Within WC, Pb2ZrTiO6 (I4/m) is found to have a theoretical E$_{gap}$ of 2.10 eV. Within PBE0@PBE, Y$_2$AlBN$_4$ (Cm, no. 8) (at p = 2.5 GPa) is found to have a theoretical E$_{gap}$ of 3.65 eV. Within PBE0, ordered PbS$_{0.5}$Se$_{0.5}$ (R$\bar{3}$m, no. 166) (at p = 3 GPa) is found to have a theoretical E$_{gap}$ of 1.11 eV. As measured, PbS0.5Se0.5 (alloy, Fm-3m) at ambient pressure has a band gap of 0.33 eV (300 K). AlBN$_2$ (P$\bar{4}$m2, no. 115) (-1% (100) biaxial strain) was studied in DFT (PBE), where its theoretical E$_{gap}$ equals 2.94 eV. Within GW (G0W0@PBE), TlGeBrI$_2$ (Cm, no. 8) is found to have a theoretical E$_{gap}$ of 1.21 eV. Within DFT (PBE), K$_4$P$_3$ (Cmcm, no. 63) (with the lattice vectors of K$_4$As$_3$) is found to have a theoretical E$_{gap}$ of 0.00 eV. pyrite-type PdAs$_2$ was studied in HSE03, where its theoretical E$_{gap}$ equals 0.00 eV. Zn$_2$GaAl$_3$O$_8$ (Cm, no. 8) (+1.6% (100) biaxial strain) was studied in DFT (PBEsol), where its theoretical E$_{gap}$ equals 2.23 eV.